tetragonal InHF<sub>2</sub> [P4/mmm], (001) biaxial strain, ε<sub>∥</sub> = +3%, ε<sub>⊥</sub> = 0
functional: HSE06@PBE
theoretical VBM–CBM gap: 2.06 eV

monoclinic In<sub>4</sub>Ga<sub>3</sub>AlN<sub>8</sub> [Pm]
functional: DFT-PBE
theoretical VBM–CBM gap: 0.38 eV

WMoS2Se2 [P-6m2], +1.2% biaxial strain in the (0001) plane
functional: PBE+D3(BJ)
theoretical VBM–CBM gap: 0.35 eV
lab value: WMoS2Se2 (alloy, P63/mmc): optical gap = 1.74 eV (nanostructure, UV-Vis absorbance)

alpha-CsPbI<sub>3</sub> [Pm-3m]
functional: PBE0
theoretical VBM–CBM gap: 2.41 eV

trigonal Zr<sub>3</sub>Se<sub>5</sub>Te [P3m1]
functional: DFT (LDA)
theoretical VBM–CBM gap: 0.00 eV

orthorhombic Ta<sub>2</sub>NbMoSe<sub>8</sub> [Imm2], (010) biaxial strain, ε<sub>∥</sub> = +3.6%, ε<sub>⊥</sub> = 0
functional: PBE+D3(BJ)
theoretical VBM–CBM gap: 0.00 eV

NaCl-type BaSe, +2.4% biaxial strain parallel to (001)
functional: GW (G0W0@PBE)
theoretical VBM–CBM gap: 3.22 eV
lab value: unstrained BaSe (NaCl type, Fm-3m): band gap = 3.42 eV (single crystal, 2 K, indirect, X conduction band to Γ valence band)

tetragonal WSO<sub>6</sub> [P4mm]
functional: PBE+U
theoretical VBM–CBM gap: 1.00 eV